Simulation summary

Calculations on lithium beryllium fluoride (Li$_2$BeF$_4$) [R$\bar{3}$] with DFT-HSE06 yield a calculated direct gap E$_g$^dir of 9.99 eV, a crystal density of 2.16 g/cm3 and an energy relative to competing phases of -23 meV per atom.

Calculations on Sr$_2$AsF [Cmcm] with DFT-r2SCAN yield a calculated direct gap E$_g$^dir of 0.94 eV.

Calculations on lithium yttrium aluminum oxide (Li$_6$YAlO$_6$) [R3] with DFT-HSE06 yield a calculated direct gap E$_g$^dir of 6.35 eV.

Calculations on Ba3Mg2(CO3)4(C2O4) [P-1] with PBE0 yield a calculated direct gap E$_g$^dir of 5.76 eV, a crystal density of 3.81 g/cm3 and an energy relative to competing phases of 43 meV per atom.

With DFT-HSE06, we obtain for Li$_2$TeI$_6$ [P$\bar{3}$1m] a calculated direct gap E$_g$^dir of 2.33 eV.

With DFT-HSE06, we obtain for Dion–Jacobson RbSr$_2$Nb$_3$O$_{10}$ a calculated direct gap E$_g$^dir of 3.44 eV, a crystal density of 4.94 g/cm3 and an energy relative to competing phases of -2 meV per atom.

With DFT-HSE06, we obtain for GaTeBr [Pnnm] a calculated direct gap E$_g$^dir of 2.92 eV.

Calculations on TcCl$_2$F$_2$ [P$\bar{4}$2$_1$m] with DFT-HSE06 yield a calculated direct gap E$_g$^dir of 2.89 eV.

With DFT-HSE06, we obtain for lithium zinc tin selenide (Li$_2$ZnSnSe$_4$) [Pc] a calculated direct gap E$_g$^dir of 2.60 eV. Experimentally, it has a band gap of 2.0 eV (monoclinic).

Calculations on CsLi$_2$BP$_2$ [I4/mmm] with DFT-HSE06 yield a calculated direct gap E$_g$^dir of 2.57 eV.

Calculations on PbI2 [P63/mmc] with DFT-HSE06 yield a calculated direct gap E$_g$^dir of 3.02 eV. In experiments on PbI2 (P-3m1), the band gap is 2.32 eV (298 K, direct).

Calculations on BaSiOS$_2$ [P2$_1$2$_1$2$_1$] with DFT-HSE06 yield a calculated direct gap E$_g$^dir of 4.74 eV.

With DFT-HSE06, we obtain for Ba$_4$NI$_5$ [I222] a calculated direct gap E$_g$^dir of 3.18 eV.

Calculations on tetragonal Rb$_2$KInF$_6$ with DFT-HSE06 yield a calculated direct gap E$_g$^dir of 7.81 eV.

With r2SCAN+rVV10, we obtain for cesium mercury sulfide (Cs$_2$Hg$_3$S$_4$) [C2/c] (nonmagnetic calculation) a calculated direct gap E$_g$^dir of 1.96 eV. As measured, Cs2Hg3S4 (Ibam) has a band gap of 2.8 eV.

Calculations on K6Ti2S9 [P2] with DFT-HSE06 yield a calculated direct gap E$_g$^dir of 2.02 eV.

Calculations on B$_9$O [C2/m] with DFT-HSE06 yield a calculated direct gap E$_g$^dir of 2.78 eV.

With DFT-HSE06, we obtain for sodium cadmium selenide (Na$_2$CdSe$_2$) [I$\bar{4}$2d] a calculated direct gap E$_g$^dir of 2.18 eV, a crystal density of 3.99 g/cm3 and an energy relative to competing phases of 12 meV per atom.

Calculations on strontium zirconium titanium selenide (Sr$_2$ZrTiSe$_6$) [P2$_1$/m] with DFT-HSE06 yield a calculated direct gap E$_g$^dir of 0.48 eV.

Calculations on chalcopyrite AgInSe$_2$ with HSE06+D3 yield a calculated direct gap E$_g$^dir of 1.00 eV and a crystal density of 5.87 g/cm3. In the lab, AgInSe2 (I-42d) shows a band gap of 1.24 eV (chalcopyrite, 300 K) and a density of 5.81 g/cm³ (chalcopyrite, X-ray).

Calculations on Mg2ZnN2 [P63/mmc] with DFT-HSE06 yield a calculated direct gap E$_g$^dir of 1.48 eV and a crystal density of 3.88 g/cm3.

With DFT-HSE06, we obtain for AcOCl [P4/nmm] a calculated direct gap E$_g$^dir of 5.89 eV, a crystal density of 7.17 g/cm3 and an energy relative to competing phases of -218 meV per atom. In experiments on it, the density is 7.23 g/cm³ (PbFCl type, X-ray density from lattice constants, X-ray diffraction).

Calculations on MgS$_2$O$_7$ [C2] with DFT-HSE06 yield a calculated direct gap E$_g$^dir of 7.73 eV, a crystal density of 2.32 g/cm3 and an energy relative to competing phases of 32 meV per atom.

Calculations on TeS7Cl2 [Cm] with DFT-HSE06 yield a calculated direct gap E$_g$^dir of 3.20 eV.